r2SCAN+rVV10 run on TiK₂TeO₆ (Fm-3m) finished: mean atomic volume = 12 Å^3/atom
DFT-r2SCAN run on AcRuGe2 (Cmcm) finished: mean atomic volume = 22 Å^3/atom
rev-vdW-DF2 run on BeWO4 (I-4) finished: mean atomic volume = 19 Å^3/atom
DFT-r2SCAN run on GaYGeO₅ (C2/c) finished: mean atomic volume = 12 Å^3/atom
PBE0 run on rock-salt ZnO (Fm-3m) finished: mean atomic volume = 10 Å^3/atom [experiment: ZnO (P63mc): volume = 11.90 Å³/atom (298 K, diffraction)]
r2SCAN+rVV10 run on defect chalcopyrite Al₂HgSe₄ (I-4) finished: mean atomic volume = 26 Å^3/atom [experiment: volume = 24.99 Å³/atom (diffraction)]
DFT-r2SCAN run on spinel CdAl2S4 (Fd-3m) finished: mean atomic volume = 20 Å^3/atom [experiment: CdAl2S4 (I-4): volume = 22.82 Å³/atom (diffraction)]
DFT-r2SCAN run on CdCuTi₂ (P4mm) finished: mean atomic volume = 16 Å^3/atom
r2SCAN+rVV10 run on AgCs₂SbF₆ (R3m) finished: mean atomic volume = 19 Å^3/atom
DFT-r2SCAN run on Ti2Pb2O (P-3m1) finished: mean atomic volume = 20 Å^3/atom
DFT-r2SCAN run on hexagonal YAlO3 (P63/mmc) finished: mean atomic volume = 12 Å^3/atom [experiment: volume = 12.34 Å³/atom (diffraction)]
DFT-r2SCAN run on Al₆Sc (Cmmm) finished: mean atomic volume = 17 Å^3/atom
r2SCAN+rVV10 run on InKCl₂ (Cmcm) finished: mean atomic volume = 29 Å^3/atom
DFT-r2SCAN run on MgTa2Pt2Sn (P-4m2) finished: mean atomic volume = 20 Å^3/atom
DFT-r2SCAN run on InLiTe₂O₈ (C2/c) finished: mean atomic volume = 12 Å^3/atom
r2SCAN+rVV10 run on CaTl₂XeSe₂ (R-3m) finished: mean atomic volume = 35 Å^3/atom